DFT results

BiSeI in Pnma, (010) surface plane, 6.3 Å film; HSEsol; ionization potential: 6.13 eV [observed: BiSeI (Pnma): ionisation energy = 6.3 eV (approximate; BiOI contamination observed on sample surface)]
AlIn₂PAs₂ in Cm, (010) surface plane, 6.2 Å film; RPBE; ionization potential: 5.04 eV
Mo2S3Te, sheet; DFT (PBEsol) (remark: doubtful); ionization potential: 5.05 eV
antifluorite Mg₂Ge, (111) surface plane, 14.8 Å film; HSE06@PBE; ionization potential: 3.49 eV
ordered Sc₀.₅Al₀.₅N in P3m1, (11-20) surface plane, 5.0 Å film; DFT (LDA); ionization potential: 4.39 eV
wurtzite BeO in P63mc, (11-20) surface, 10.8 Å film; DFT (PBEsol); ionization potential: 7.38 eV
ordered Al₀.₅Ga₀.₅P₀.₅As₀.₅ in Pmc2₁, (010) surface plane, 20.4 Å film; HSE06@PBE; ionization potential: 5.55 eV
diamond-cubic Ge in Fd-3m, (001) surface plane, 8.5 Å film, hydrogen-capped; DFT (PBE); ionization potential: 4.79 eV
ordered GeS₀.₅Se₀.₅ in Pmc2₁, ultrathin sheet, 2 layers; DFT (LDA) (remark: doubtful); ionization potential: 4.54 eV [observed: GeS0.5Se0.5 (alloy, Pnma): ionisation energy = 5.6 eV (XPS)]
BaAu₂PbO₄ (barium gold lead oxide) in C2/m, (010) surface plane, 7.6 Å film; revPBE; ionization potential: 4.39 eV
GeSiCSn in P3m1, (11-20) surface plane, 3.7 Å film; DFT (PBE); ionization potential: 4.74 eV
alpha-cristobalite SiO₂, (100) surface plane, 7.5 Å film; SCAN; ionization potential: 8.46 eV [observed: SiO2 (amorphous): ionisation energy = 9.4 eV]